Task: estimate the DFT-LDA result for L12 TiIr₃.
Answer: DOS within ~0.4 eV of EF 0.700 states/eV per atom

Task: estimate the r2SCAN meta-GGA result for BePb3S4 [C2/m].
Answer: volume 26 Å^3/atom

Task: estimate the DFT-LDA result for W₆GeSi₂ [P6̄2m] (in the Ti₆GeSi₂ lattice).
Answer: DOS within ~0.2 eV of EF 0.633 states/eV per atom

Task: estimate the DFT (PBEsol) result for Ba₂CuO₃ (barium copper oxide) [Immm] (under biaxial strain of -1.5% in the (001) plane).
Answer: volume 16 Å^3/atom

Experiment gives unstrained RuIn3 (P42/mnm) a = 6.995, c = 7.236 Å (powder X-ray diffraction).
Task: estimate the r2SCAN meta-GGA result for RuIn3 [P42/mnm] (+1.2% biaxial strain in the (110) plane).
Answer: a-axis length 7.037 angstrom, unit-cell parameter c 7.386 angstrom, calculated density 8.093 g cm⁻³, average nearest-neighbor distance 2.681 angstrom, minimum first-shell distance around In 2.637 angstrom and distance from In to its farthest first-shell neighbor 2.803 angstrom

Task: estimate the SevenNet-0 (machine-learned potential) result for Rb₂TlCO₃F [P2₁/m] (remark: doubtful: the cell and its end members may not have kept one structure).
Answer: enthalpy of mixing ΔH_mix from the P63/m end members Tl₃CO₃F and Rb₃CO₃F -17.30 meV atom⁻¹

Q: What does HSE06 hybrid DFT give for YB (yttrium boride) [P2₁/m]?
A: The volume is 18 Å^3/atom.

Task: estimate the DFT-LDA result for KRbGa2Te4 [I422].
Answer: bulk modulus 24 GPa

Q: What does DFT-LDA give for BSi2As [I-42d] (-0.5% biaxial strain in the (100) plane)?
A: The calculated band gap Eg is 0.0 eV.

As measured, unstrained SiC (6-layer polytype, P63mc) has a volume of 10.36 Å³/atom (diffraction).
Task: estimate the SevenNet-0 (machine-learned potential) result for 6H-SiC [P63mc] (+2% biaxial strain in the (11-20) plane).
Answer: volume 11 Å^3/atom

Task: estimate the r2SCAN meta-GGA result for orthorhombic perovskite lanthanum indate ([100] axis strained uniaxially by -2.25%) (remark: without LO-TO splitting).
Answer: highest optical phonon frequency at Γ 625 1/cm

Task: estimate the DFT (PBEsol) result for GaAl₂As₃ (gallium aluminum arsenide) [C222₁].
Answer: calculated smallest direct gap 1.351 eV

Task: estimate the WC result for BaRh₂Ge₂ (barium rhodium germanide) [I4/mmm] (in the BaAg₂Ge₂ lattice).
Answer: calculated band gap Eg 0.0 eV

Task: estimate the r2SCAN meta-GGA result for Fr2Li3I4Br [C2/m].
Answer: reciprocal of the direction-averaged inverse hole effective mass 1.260 m0, highest Γ-point phonon frequency of the simulation cell 314.5 1/cm and enthalpy of mixing ΔH_mix from the C2/m end members Fr₂Li₃I₅ and Fr₂Li₃Br₅ -7.055 meV atom⁻¹

Q: What does r²SCAN+rVV10 give for silicon monotelluride (SiTe) [Cmc2₁]?
A: The volume is 29 Å^3/atom.

Q: What does PET-OMat-S (machine-learned potential) give for Zn3Al [Imm2]?
A: The volume is 16 Å^3/atom.

Q: What does DFT (PBEsol) give for the Pb-Sn compound Pb₇Sn₃ [C2/m] ((001) biaxial strain, ε∥ = +2%, ε⊥ = 0)?
A: The DOS within ~0.2 eV of EF is 0.507 states/eV per atom and the mean in-plane stress σ∥ (positive = tensile) is 2.107 GPa.

Task: estimate the r²SCAN-L result for K2NaAg3Sb2 [R-3m] (remark: doubtful).
Answer: reciprocal of the direction-averaged inverse hole effective mass 0.801 m0

Task: estimate the HSE06 hybrid DFT result for RbMgSbCl₆ [P312] (in the RbMgSbBr₆ lattice).
Answer: calculated band gap Eg 4.1 eV

In the lab, Mo3C2 (complex hexagonal, P63/mmc) shows a band gap of 0 eV (a metal, no gap).
Q: What does r2SCAN meta-GGA give for Mo3C2 [R-3c]?
A: The calculated band gap Eg is 0.0 eV.

Task: estimate the HSE06 hybrid DFT result for Mg₆TiO₈ (magnesium titanium oxide) [Fm3̄m] ([001] axis strained uniaxially by +0.75%).
Answer: calculated band gap Eg 5.5 eV

Task: estimate the HSE06 hybrid DFT result for Ba₂Ag₂AsBi [P6̄m2].
Answer: volume 31 Å^3/atom

Task: estimate the SCAN+rVV10 result for Sn3S3Se2Te [R3].
Answer: calculated smallest direct gap 0.998 eV

Q: What does r2SCAN meta-GGA give for Zr₂Ti₂CN [Cmmm]?
A: The DOS within ~0.4 eV of EF is 0.539 states/eV per atom, the highest Γ-point phonon frequency of the simulation cell is 638.2 1/cm and the enthalpy of mixing ΔH_mix from the Cmmm end members Zr₄CN and Ti₄CN is 6.362 meV atom⁻¹.